Calculated properties

Formula & Symmetry & System & Functional & Volume [Å³/atom] & experiment \\
\hline
Mg2VAu5B2 & #127 & - & GGA-PBE & 16 & - \\
ordered Ta0.4Nb0.6C & #71 & ε_[100] = -0.75%, uniaxial & revPBE & 11 & - \\
SiO2 & #92 & at a pressure of 6 GPa & GGA-PBEsol & 11 & SiO2 (P3221) at ambient pressure: volume 12.56 Å³/atom (298 K, diffraction) \\
MoSn2 & #180 & - & r²SCAN & 19 & - \\